Computed values

| Crystal | Space group | Case | Theory | Remark | Result | experimental value |
|---|---|---|---|---|---|---|
| Ga2InAsS3 | No. 8 | - | r2SCAN meta-GGA | - | ρ 4.198 g/cm³; mean NN distance 2.311 angstrom; a 13.24 angstrom; b lattice parameter 3.876 angstrom; c-axis lattice parameter 6.654 angstrom; lattice parameter β (conventional cell) 99.80 degrees | - |
| TaF4 | No. 139 | - | MS0 | - | theoretical band gap E_g 0.00 eV | - |
| Al3N2P | Imm2 | +1.6% biaxial strain in the (001) plane, other dimensions held | DFT (PBEsol) | - | theoretical band gap E_g 0.00 eV | - |
| InAl5N6 | No. 157 | - | DFT (PBEsol) | - | polycrystalline shear modulus in the Voigt-Reuss-Hill approximation 106.4 GPa; VRH-averaged elastic modulus E 269.1 GPa; C11 345.6 GPa; C12 129.1 GPa; C13 103.9 GPa | - |
| Au | No. 139 | - | HSE06 hybrid DFT | - | theoretical band gap E_g 0.00 eV | Au (phase not stated): band gap = 0 eV (a metal, no gap) |
| RaPdF6 | No. 166 | - | DFT (PBEsol) | without LO-TO splitting | highest Γ-point phonon frequency 570 cm⁻¹ | - |
| ReRu2 | No. 194 | - | PET-OMat-S (machine-learned potential) | - | bulk modulus B 306 GPa | - |
| Pt2Ni2CuRu3 | No. 69 | under biaxial strain of +1% in the (001) plane | PET-MAD-S 1.6 (machine-learned potential) | without LO-TO splitting | highest Γ-point phonon frequency 258 cm⁻¹ | - |
| Ta3TiRh4 | No. 139 | - | r2SCAN meta-GGA | - | formation energy per atom -0.55 eV atom⁻¹ | - |
| Sn2Pb3Si3 | Cmm2 | - | HSE06 hybrid DFT | - | bulk modulus B 48 GPa | - |
| Pb2SnS2Te | P-3m1 | - | r2SCAN meta-GGA | doubtful | reciprocal of the direction-averaged inverse hole effective mass 0.106 mₑ | - |
| Ti2Se | No. 194 | - | DFT (PBEsol) | - | mean atomic volume 16.9 Å³/atom | Ti2Se (Pnnm): volume = 16.46 Å³/atom (diffraction) |